When rhombohedral BSeTa (R-3m) is calculated with r2SCAN+rVV10, the elastic modulus c$_{11}$ is 293 GPa, the elastic modulus c$_{12}$ is 65.9 GPa, the elastic modulus c$_{13}$ is 18.0 GPa, the elastic modulus c$_{33}$ is 78.4 GPa, the elastic modulus c$_{44}$ is 20.8 GPa and the elastic modulus c$_{14}$ is 1.4 GPa.
When tetragonal N$_{3}$Nb$_{4}$ is calculated with r²SCAN, the ħω_p is 5.50 eV, the rms band velocity at the Fermi level is 6.29 ×10⁵ m/s, the product of resistivity and mean free path is 10.7 ×10⁻¹⁶ Ω m², the minimum plasma energy ħω_p is 4.33 eV, the maximum plasma energy ħω_p is 6.00 eV and the ρ × λ (best axis) is 9.49 ×10⁻¹⁶ Ω m².
We ran r²SCAN on rhombohedral AsCaCdH (R-3m) and found that its ⟨V$_{Bader}$⟩(Ca) is 14.4 Å^3, its ⟨V$_{Bader}$⟩(Cd) is 22.1 Å^3, its ⟨V$_{Bader}$⟩(As) is 32.9 Å^3 and its ⟨V$_{Bader}$⟩(H) is 10.9 Å^3.
When triclinic F$_{6}$SrZn (P-1) is calculated with r²SCAN, the shortest Zn–F distance is 1.92 Å, the nearest-neighbour F–F distance is 1.96 Å and the shortest Sr–F distance is 2.51 Å.
We ran r²SCAN on monoclinic K$_{3}$NaO$_{8}$Se$_{2}$ and found that its volume per atom is 15.8 Å3/atom. When it is measured, the volume is 15.99 Å³/atom (diffraction).
We ran r²SCAN on tetragonal AlNiTa$_{4}$ (P4/mcc) and found that its L* value is 79, its CIELAB a* (+ red, − green) is 2, its colour coordinate b* is 3 and its C* value in CIELAB color space is 3.
We ran r²SCAN on hexagonal Al$_{5}$GeSr$_{5}$ (P-6m2) (remark: metallic, and in good metals electrons carry most of the heat) and found that its bulk/shear modulus ratio is 1.68, its longitudinal sound velocity is 4.49 km s⁻¹, its v$_{t}$ is 2.58 km s⁻¹, its average sound speed v$_{avg}$ is 2.87 km s⁻¹, its Debye temperature T$_{D}$ is 281 K and its theoretical minimum κ$_{L}$ is 0.58 W m-1 K-1.
When CaAl2C2 (P-3m1) is calculated with HSE06, the calculated direct gap E$_{g}$^dir is 2.77 eV and the bandgap calculated with spin–orbit coupling (SOC) is 1.59 eV.
When Zr3Ru4Zn (R-3m) is calculated with r²SCAN, the g(E$_{F}$) is 0.38 per eV per atom.
When monoclinic BFe$_{6}$P (C2) is calculated with r²SCAN, the ⟨V$_{Bader}$⟩(Fe) is 10.4 Å^3, the ⟨V$_{Bader}$⟩(B) is 9.2 Å^3 and the ⟨V$_{Bader}$⟩(P) is 13.7 Å^3.
We ran r2SCAN+rVV10 on rhombohedral Cl$_{6}$FrPa (R-3m) and found that its electron DOS effective mass is 32 mₑ, its effective DOS N$_{c}$ (T = 300 K) is 4.6e+21 cm⁻³, its gap to the next-higher conduction band is 0.27 eV, its hole mass is 2.9 mₑ, its density of states effective mass of holes is 6.7 mₑ and its N$_{v}$ at room temperature is 4.4e+20 cm⁻³.
When hexagonal Ag$_{5}$In (P-62m) is calculated with r²SCAN, the elastic modulus c$_{11}$ is 142 GPa, the elastic modulus c$_{12}$ is 88.6 GPa, the elastic modulus c$_{13}$ is 65.5 GPa, the elastic modulus c$_{33}$ is 155 GPa and the elastic modulus c$_{44}$ is 20.1 GPa.